BaFCl in F4̄3m, cubic / DFT-LDA / crystal density 4.212 g cm⁻³ / average nearest-neighbor distance ⟨d_NN⟩ 2.906 Å / a-axis length 6.712 Å / mean Ba-site bond distance (CN = 8) 2.906 Å [experimental value: BaFCl (tetragonal, P4/nmm): density 4.51 g/cm³ (291 K)]
HfZr₂GeO₈ in P4̄m2, tetragonal / DFT (PBE) / crystal density 6.925 g cm⁻³ / average nearest-neighbor distance ⟨d_NN⟩ 2.017 Å / a-axis length 3.546 Å / cell parameter along the c axis 10.71 Å / mean Ge-site bond distance (CN = 8) 2.217 Å
Sn3SiGe4 in P-43m, +1.6% biaxial strain in the (001) plane / DFT (PBE) / crystal density 4.964 g cm⁻³ / average nearest-neighbor distance ⟨d_NN⟩ 2.572 Å / shortest bond length from Si to its first coordination sphere 2.504 Å / d_max from Si to its first coordination shell 2.504 Å / out-of-plane strain normal to (001) -1.337 %
Al₄Te₂SeS in Pm, monoclinic / PBE+D3(BJ) / crystal density 3.683 g cm⁻³ / average nearest-neighbor distance ⟨d_NN⟩ 2.460 Å / a-axis length 6.642 Å / b lattice parameter 3.866 Å / cell parameter along the c axis 8.694 Å / conventional unit-cell parameter β 106.8 degrees
Mn₂FeCuSb₂ in R3m, rhombohedral / DFT (PBE) / crystal density 7.439 g cm⁻³ / average nearest-neighbor distance ⟨d_NN⟩ 2.538 Å / a-axis length 4.198 Å / cell parameter along the c axis 20.75 Å / mean Fe-site bond distance (CN = 8) 2.539 Å
Th₂Sn in I4/mcm, tetragonal / r2SCAN meta-GGA / crystal density 10.29 g cm⁻³ / average nearest-neighbor distance ⟨d_NN⟩ 3.259 Å / a-axis length 7.727 Å / cell parameter along the c axis 6.297 Å / mean Sn-site bond distance (CN = 10) 3.281 Å
SrCuSnO₄ in I4mm, tetragonal / DFT (PBEsol) / crystal density 6.329 g cm⁻³ / average nearest-neighbor distance ⟨d_NN⟩ 2.072 Å / a-axis length 3.798 Å / cell parameter along the c axis 12.15 Å / mean Sr-site bond distance (CN = 4) 2.440 Å
Pb₂RuO₄ in I4/mmm, tetragonal / DFT (PBE) / crystal density 9.611 g cm⁻³ / average nearest-neighbor distance ⟨d_NN⟩ 2.144 Å / a-axis length 3.897 Å / cell parameter along the c axis 13.18 Å / mean Pb-site bond distance (CN = 9) 2.746 Å
YNbO4 in P4/nbm / DFT (PBEsol) / crystal density 5.704 g cm⁻³ / average nearest-neighbor distance ⟨d_NN⟩ 1.959 Å / a-axis length 5.318 Å / cell parameter along the c axis 5.059 Å / mean Y-site bond distance (CN = 4) 2.333 Å [experimental value: YNbO4 (β-fergusonite, C2/c): density 5.57 g/cm³ (calculated from cell)]
CsTlBr₃ in Fm3̄m, cubic / DFT (PBE) / crystal density 4.606 g cm⁻³ / average nearest-neighbor distance ⟨d_NN⟩ 3.116 Å / a-axis length 11.85 Å / mean radius of the first coordination shell around the bromine site 2.808 Å
CdGeNP in P3m1 / DFT (PBE) / crystal density 5.087 g cm⁻³ / average nearest-neighbor distance ⟨d_NN⟩ 2.075 Å / a-axis length 3.716 Å / cell parameter along the c axis 6.280 Å / mean P-site bond distance (CN = 4) 2.460 Å
HfWN₂ in P6̄m2, hexagonal / DFT (PBEsol) / crystal density 15.00 g cm⁻³ / average nearest-neighbor distance ⟨d_NN⟩ 2.190 Å / a-axis length 2.920 Å / cell parameter along the c axis 5.852 Å / mean W-site bond distance (CN = 6) 2.146 Å
NbSiCSn in R3m, rhombohedral / rev-vdW-DF2 / crystal density 6.392 g cm⁻³ / average nearest-neighbor distance ⟨d_NN⟩ 2.166 Å / a-axis length 3.086 Å / cell parameter along the c axis 23.78 Å / mean Nb-site bond distance (CN = 7) 2.985 Å
MgZn2O3 in Cm / DFT (PBE) / crystal density 4.565 g cm⁻³ / average nearest-neighbor distance ⟨d_NN⟩ 1.993 Å / a-axis length 5.661 Å / b lattice parameter 9.804 Å / cell parameter along the c axis 5.649 Å / conventional unit-cell parameter β 109.5 degrees
Ca₂SnGeF₈ in P4mm, tetragonal / r²SCAN+rVV10 / crystal density 4.267 g cm⁻³ / average nearest-neighbor distance ⟨d_NN⟩ 2.155 Å / a-axis length 4.118 Å / cell parameter along the c axis 9.716 Å / mean radius of the first coordination shell around the calcium site 2.571 Å
Mg₃ZnSe₄ in Cmmm, orthorhombic / DFT (PBE) / crystal density 4.592 g cm⁻³ / average nearest-neighbor distance ⟨d_NN⟩ 2.707 Å / a-axis length 7.730 Å / b lattice parameter 11.00 Å / cell parameter along the c axis 3.863 Å / mean Se-site bond distance (CN = 6) 2.739 Å
MoIn₄ in Immm, orthorhombic / DFT (PBEsol) (remark: doubtful) / crystal density 7.921 g cm⁻³
CoMn2O4 in Fd-3m / DFT (PBEsol) (remark: not the ground state; doubtful) / crystal density 5.819 g cm⁻³ / average nearest-neighbor distance ⟨d_NN⟩ 1.916 Å / a-axis length 8.100 Å / mean Mn-site bond distance (CN = 6) 1.941 Å
cubic perovskite CaSnO3 in Pm-3m / DFT (PBE) / crystal density 5.122 g cm⁻³ / average nearest-neighbor distance ⟨d_NN⟩ 2.199 Å / a-axis length 4.062 Å / mean Sn-site bond distance (CN = 6) 2.031 Å [experimental value: a = 3.945 Å (diffraction); CaSnO3 (perovskite type, Pnma): density 5.572 g/cm³ (X-ray cell volume)]
SnHfSi₂O₈ in P2/m, monoclinic, Pm configuration, 67% heteroatomic pairs / r2SCAN meta-GGA / crystal density 6.676 g cm⁻³ / average nearest-neighbor distance ⟨d_NN⟩ 1.838 Å
Li₂TiMoO₄ in P6̄m2, hexagonal / DFT (PBEsol) / crystal density 5.180 g cm⁻³ / average nearest-neighbor distance ⟨d_NN⟩ 2.048 Å / a-axis length 2.805 Å / cell parameter along the c axis 10.43 Å / mean Ti-site bond distance (CN = 6) 2.046 Å
In₂NbSbO₈ in Cm, monoclinic / r2SCAN meta-GGA / crystal density 5.573 g cm⁻³ / average nearest-neighbor distance ⟨d_NN⟩ 1.955 Å / a-axis length 13.15 Å / b lattice parameter 3.919 Å / cell parameter along the c axis 6.917 Å / conventional unit-cell parameter β 106.9 degrees
lithium chloride in I4/mmm, tetragonal / r²SCAN+D3(BJ) / crystal density 1.825 g cm⁻³ / a-axis length 3.459 Å / cell parameter along the c axis 12.90 Å [experimental value: LiCl (Fm-3m): density 2.07 g/cm³ (theoretical density)]
Hg₄SSeTe₂ in R3m, rhombohedral / DFT (PBE) / crystal density 7.399 g cm⁻³ / average nearest-neighbor distance ⟨d_NN⟩ 2.725 Å / a-axis length 4.526 Å / mean Hg-site bond distance (CN = 4) 2.775 Å
MgIn2Te4 in I-4 / DFT (PBEsol) / crystal density 5.255 g cm⁻³ / average nearest-neighbor distance ⟨d_NN⟩ 2.805 Å / a-axis length 6.229 Å / cell parameter along the c axis 12.45 Å / mean Mg-site bond distance (CN = 4) 2.806 Å [experimental value: MgIn2Te4 (β-Cu2HgI4 type, I-42m): density 5.39 g/cm³]
BaPbTi₂O₆ in P4/mmm, tetragonal / DFT (PBEsol) / crystal density 7.208 g cm⁻³ / average nearest-neighbor distance ⟨d_NN⟩ 2.132 Å / a-axis length 3.955 Å / cell parameter along the c axis 7.897 Å / mean Pb-site bond distance (CN = 12) 2.781 Å
Ce₃Ga in Pm3̄m, cubic / DFT (PBEsol) / crystal density 8.773 g cm⁻³ / average nearest-neighbor distance ⟨d_NN⟩ 3.201 Å / a-axis length 4.527 Å / mean Ga-site bond distance (CN = 12) 3.201 Å
MgSe in R3m / DFT (PBE) / crystal density 3.188 g cm⁻³ / average nearest-neighbor distance ⟨d_NN⟩ 2.594 Å / a-axis length 4.244 Å / cell parameter along the c axis 51.73 Å / min. NN distance for Mg 2.591 Å [experimental value: MgSe (phase not stated): density 4.21 g/cm³]
zincblende gallium(III) nitride in F4̄3m, cubic / DFT (PBE) / crystal density 5.912 g cm⁻³ / average nearest-neighbor distance ⟨d_NN⟩ 1.969 Å / a-axis length 4.548 Å / mean Ga-site bond distance (CN = 4) 1.969 Å [experimental value: density 6.095 g/cm³ (zincblende), a = 4.5 Å (zincblende, 298 K)]
MoNBr in P6̄m2, hexagonal / rVV10 / crystal density 6.741 g cm⁻³ / average nearest-neighbor distance ⟨d_NN⟩ 2.386 Å / a-axis length 3.106 Å / cell parameter along the c axis 11.19 Å / mean N-site bond distance (CN = 3) 2.113 Å
LuNbO4 in Cmmm / DFT (PBEsol) / crystal density 7.239 g cm⁻³ / average nearest-neighbor distance ⟨d_NN⟩ 2.010 Å / a-axis length 6.829 Å / b lattice parameter 7.000 Å / cell parameter along the c axis 3.185 Å / mean Lu-site bond distance (CN = 6) 2.191 Å
Pb₂TiHfO₆ in Amm2, orthorhombic / DFT (PBEsol) (remark: doubtful) / crystal density 9.169 g cm⁻³ / cell parameter along the c axis 8.276 Å / mean Hf-site bond distance (CN = 6) 2.079 Å